{"compound": "YbFe2Ge2", "space_group": "I4/mmm, tetragonal", "system": "spins ferromagnetic", "method": "r2SCAN-L", "remark": "4f moments left out", "magnetization M [μB/atom]": 0.72}
{"compound": "Cd3HgS3Se", "space_group": "Amm2, orthorhombic", "method": "v2-sregTM", "theoretical smallest direct gap [eV]": 0.673}
{"compound": "ZrFeH", "space_group": "Pmma, orthorhombic", "method": "SevenNet-l3i5 (machine-learned potential)", "remark": "without LO-TO splitting", "highest phonon wavenumber at q = 0 (without LO–TO splitting) [cm^-1]": 1306}
{"compound": "C7H7NO2Te4", "space_group": "P2_1/c, monoclinic", "method": "r2SCAN+D3(BJ)", "V/N [Å^3/atom]": 14.5}
{"compound": "FeAl5", "space_group": "P-62m", "system": "spins ferromagnetic", "method": "DFT-PBEsol", "V/N [Å^3/atom]": 14.2}
{"compound": "Pt5Zn", "space_group": "P4/mmm, tetragonal", "method": "vdW-DF-cx", "E_form [eV per atom]": -0.20}
{"compound": "MgSrO4", "space_group": "C2/m, monoclinic", "system": "at 12 GPa", "method": "DFT-PBEsol", "V/N [Å^3/atom]": 10.7}
{"compound": "ordered Ta0.5Nb0.5N", "space_group": "Imm2, orthorhombic", "system": "-2% biaxial strain in the (001) plane", "method": "vdW-DF2", "theoretical smallest direct gap [eV]": 0.845}
{"compound": "CoCu3", "space_group": "Cmcm, orthorhombic", "system": "spins up-up-down-down", "method": "DFT-PBEsol", "theoretical band gap [eV]": 0.00}
{"compound": "NiAs-type niobium monosulfide", "space_group": "P6_3/mmc, hexagonal", "system": "+1.5% uniaxial strain along [1-100]", "method": "DFT-r2SCAN", "V/N [Å^3/atom]": 15.7, "lab value": "unstrained NbS (P63/mmc): volume 15.42 Å³/atom (diffraction)"}
{"compound": "HfZr2PdNi3Sb4", "space_group": "Pm", "method": "DFT-r2SCAN", "E_form [eV per atom]": -0.61}
{"compound": "Sn2Sb2Te3S2", "space_group": "Cm, monoclinic", "system": "-3% biaxial strain in the (100) plane", "method": "DFT-PBEsol", "theoretical band gap [eV]": 0.00}
{"compound": "TlAlPo2", "space_group": "I4/mcm, tetragonal", "method": "DFT-HSE06", "theoretical band gap [eV]": 0.70}
{"compound": "Ti2NbVO8", "space_group": "P2/m, monoclinic", "method": "DFT-r2SCAN", "lattice constant a [Å]": 4.633, "b-axis lattice constant [Å]": 3.007, "lattice constant c [Å]": 9.321, "ρ [g/cm3]": 4.700, "mean nearest-neighbour distance [Å]": 1.926, "β (conventional cell) [degrees]": 90.78}
{"compound": "Cd3SnS2Se2", "space_group": "Pmm2, orthorhombic", "method": "MS2", "remark": "doubtful: it includes the strain energy of another functional's geometry", "E_form [eV per atom]": -0.47}
{"compound": "Ta5CuAl4", "space_group": "P4/mmm, tetragonal", "method": "SevenNet-l3i5 (machine-learned potential)", "E_form [eV per atom]": -0.21}